[DFT-r2SCAN] orthorhombic Al3Ga2P3Se3 in Pmm2, orthorhombic: calculated band gap = 1.37 eV
[DFT-r2SCAN] trigonal CaNi2InZn2 in P-3m1, trigonal: calculated band gap = 0.00 eV
[optB88-vdW] antiperovskite Mg3NSb, at a pressure of 2 GPa: calculated band gap = 0.86 eV [experimental value: Mg3NSb (Pm-3m): smallest direct gap 1.3 eV (film, 295 K, optical absorption onset)]
[DFT-HSE06] trigonal ordered In0.25Ga0.75P in P3m1, trigonal: calculated band gap = 1.68 eV
[DFT-HSE06] rhombohedral Al2B4N5P in R3, rhombohedral: calculated band gap = 4.60 eV
[HSE03] gamma-MoC, +2% isotropic strain within the (0001) plane: calculated band gap = 0.00 eV [experimental value: unstrained MoC (phase not stated): band gap 0 eV (a metal, no gap)]
[DFT-PBEsol] tetragonal Lu10CuAu in I4/mmm, tetragonal: calculated band gap = 0.00 eV
[DFT (LDA)] trigonal Pb3GeSn2 in P3m1, trigonal: calculated band gap = 0.00 eV
[TASK] rhombohedral Pt3S5O in R3, rhombohedral: calculated band gap = 1.27 eV
[DFT-r2SCAN] monoclinic Al4NPSb2 in Pm, monoclinic, at the lattice parameters of Al4NPAs2: calculated band gap = 0.00 eV
[DFT-HSE06] cubic AlAs: calculated band gap = 2.13 eV [experimental value: band gap 2.16 eV (cubic, indirect)]
[DFT (LDA)] FeB2 in Pnma, at 5 GPa: calculated band gap = 0.43 eV
[optB88-vdW] orthorhombic Ta2NbW3 in Cmmm, orthorhombic: calculated band gap = 0.00 eV
[r²SCAN+rVV10] tetragonal NbTi2Ru in P4/mmm, tetragonal: calculated band gap = 0.00 eV
[WC+SOC] tetragonal HfZr2Au in P4/mmm, tetragonal: calculated band gap = 0.00 eV
[B3LYP] monoclinic Na3Ag2AuC6 in C2/m, monoclinic: calculated band gap = 2.74 eV
[HSE06+D3(BJ)] 1T-NbTe2 in P-3m1, trigonal: calculated band gap = 0.00 eV [experimental value: NbTe2 (C2/m): band gap 0 eV (a metal, no gap)]
[HSEsol] HfZr3Pd6Ag2 in I4mm: calculated band gap = 0.00 eV
[r²SCAN+SOC] Sn2PbSi in P3m1, at 3 GPa: calculated band gap = 0.00 eV
[vdW-DF-cx] triclinic BaPtSe6 in P-1, triclinic: calculated band gap = 0.74 eV
[DD-RSH-CAM] tetragonal Al2GeSe in I-42d, tetragonal, +1% isotropic strain within the (001) plane: calculated band gap = 1.93 eV
[HSEsol+SOC] hexagonal Ag3Cu in P63/mmc, hexagonal, at the lattice parameters of Pt3Cu: calculated band gap = 0.00 eV
[optB86b-vdW] BeZn4Te5 in R3m: calculated band gap = 1.43 eV
[r²SCAN-L] Pt2Mo-type VNi2 in Immm, -2.4% biaxial strain in the (001) plane, other dimensions held: calculated band gap = 0.00 eV
[vdW-DF3-opt1] tetragonal Sr3Sc2O6 in I4/mmm, tetragonal, +2.4% isotropic strain within the (001) plane: calculated band gap = 2.71 eV
[DFT-HSE06] monoclinic InBiS2 in P2/c, monoclinic, at the lattice parameters of AlBiS2: calculated band gap = 0.00 eV
[DFT-PBEsol] rhombohedral ordered ZnS0.25Te0.75 in R3m, rhombohedral: calculated band gap = 0.45 eV
[DFT-PBEsol] BaLa2Zn3 in P4/mmm: calculated band gap = 0.00 eV
[DFT (LDA)] orthorhombic CaLaAuNi in Amm2, orthorhombic, at the lattice parameters of CaLaIrNi: calculated band gap = 0.00 eV
[optB88-vdW] CdGeBr6 in R-3, on the lattice of CdSiBr6: calculated band gap = 0.34 eV
[DFT-HSE06] Zr2GaC in R-3m: calculated band gap = 0.00 eV
[r²SCAN+D3(BJ)] Rb2SrCd2S4 in C2/m, -2% biaxial strain in the (001) plane: calculated band gap = 2.29 eV